Li2NaRbTe2 in P4mm
functional: DFT (PBEsol)
formation energy from the elements: -0.99 eV per atom

CuBa2Se3 in Immm
functional: DFT (PBEsol)
formation energy from the elements: -1.38 eV per atom

Sb6O8S in R-3
functional: DFT-LDA
formation energy from the elements: -1.20 eV per atom

HgCd2MgSSe3 in Pm
functional: HSE06 hybrid DFT
formation energy from the elements: -0.81 eV per atom

AlCu2BSe4 in I-4
functional: PET-MAD-S 1.6 (machine-learned potential)
formation energy from the elements: -0.47 eV per atom

orthorhombic potassium niobate
functional: SevenNet-0 (machine-learned potential)
formation energy from the elements: -2.48 eV per atom
measured: formation enthalpy -1336 kJ/mol (orthorhombic perovskite, powder, 298 K, oxide melt solution calorimetry with thermochemical cycle)

WNb4CN4 in P-6m2
functional: r2SCAN meta-GGA
formation energy from the elements: -0.94 eV per atom

Cu2TaMg in P4/mmm
functional: DFT (PBEsol)
formation energy from the elements: 0.04 eV per atom

InZr3N in Pm-3m
functional: MS-B86bl
formation energy from the elements: -0.86 eV per atom

TiHf2Mg2 in I4/mmm
functional: optB88-vdW
remark: doubtful: it includes the strain energy of another functional's geometry
formation energy from the elements: 0.02 eV per atom

wolframite-type scandium tantalate
functional: DFT-LDA
remark: doubtful: it includes the strain energy of another functional's geometry
formation energy from the elements: -3.58 eV per atom

Pd3Ru3Ge2Si in Amm2
functional: LAK
remark: doubtful: it includes the strain energy of another functional's geometry
formation energy from the elements: -0.24 eV per atom

Ti5Ir in Cmmm
functional: HSE06 hybrid DFT
formation energy from the elements: -0.35 eV per atom

Ca2P in I4_1/amd
functional: optB88-vdW
remark: doubtful: it includes the strain energy of another functional's geometry
formation energy from the elements: -0.94 eV per atom

ilmenite-type LiTaO3 in R-3
functional: BLYP
remark: doubtful: it includes the strain energy of another functional's geometry
formation energy from the elements: -2.86 eV per atom
measured: LiTaO3 (hexagonal, R3c): formation enthalpy -1419.2 kJ/mol (298 K)

AlGaP2 in P2_1/m
functional: PET-OMAD-S (machine-learned potential)
formation energy from the elements: -0.30 eV per atom